lead selenide (PbSe), sheet | GFN1-xTB (tight binding) (remark: without LO-TO splitting) | ω_max(Γ): 199 1/cm
Cu3Au-type Cu₃Pt | PW91 | Hill-averaged Poisson ratio: 0.359 | vL (polycrystal): 4.293 km s⁻¹ | polycrystalline transverse sound velocity: 2.012 km s⁻¹ | Debye temperature from elastic wave velocities: 287.2 K
palladium (Pd), at 7.5 gigapascals | GFN1-xTB (tight binding) | V/N: 15 Å^3/atom [experimental value: Pd (Fm-3m) at ambient pressure: volume = 14.75 Å³/atom (diffraction)]
tetragonal BiCuNa₂F₆ (P4/mmm) | PET-MAD-S 1.6 (machine-learned potential) | V/N: 17 Å^3/atom
hexagonal ZrHf (P6̄m2), at 4.5 gigapascals | MACE-MPA-0 (machine-learned potential) | lowest ω_opt(Γ) (< 0 if imaginary): 62.29 1/cm
Pt2Pd2GeSi3 (Pm) | PBEsol | smallest first-neighbour distance of germanium: 2.477 Å | largest Ge–ligand distance in the first coordination shell: 2.886 Å
BPO4 (I222), +1.5% uniaxial strain along [100] | PBE+D3(BJ) | largest B–ligand distance in the first coordination shell: 1.516 Å | mean ε_trans: 0.003 %
trigonal AlBN₂ (P3m1), (0001)-plane biaxial strain: -1% | PBEsol | V/N: 8 Å^3/atom
tetragonal GaCo₂Nb (P4/mmm) | PBE | DOS near EF (about ±0.2 eV): 0.737 states/eV per atom | Fermi velocity averaged over the Fermi surface: 3.807 10⁵ m/s
monoclinic AlInO₃ (Cm) | PBEsol (remark: doubtful) | harmonic mean of the directional hole effective masses: 3.229 m0
cubic potassium iodide (KI) (Fm3̄m) | PBE | V/N: 46 Å^3/atom [experimental value: volume = 43.78 Å³/atom (diffraction)]
orthorhombic NbTiSi₄ (Amm2), (001)-plane biaxial strain: -4.5% | PBE | DOS near EF (about ±0.2 eV): 0.479 states/eV per atom | E(ε) − E(0): 71.28 meV/atom | mean in-plane normal stress in the tension-positive convention: -17.62 GPa
CsCd13 (Fm-3c) | revPBE+D3 | calculated E_gap: 0.0 eV
ottemannite tin sesquisulfide | PBE | harmonic mean of the directional hole effective masses: 0.705 m0
spinel magnesium chromite | rigid-ion Morse (force field) (remark: not the ground state) | V/N: 11 Å^3/atom [experimental value: volume = 10.33 Å³/atom (diffraction)]
cubic IrMo₂ (Fm3̄m), at 3 gigapascals | revPBE | DOS near EF (about ±0.2 eV): 0.944 states/eV per atom | Fermi velocity averaged over the Fermi surface: 3.864 10⁵ m/s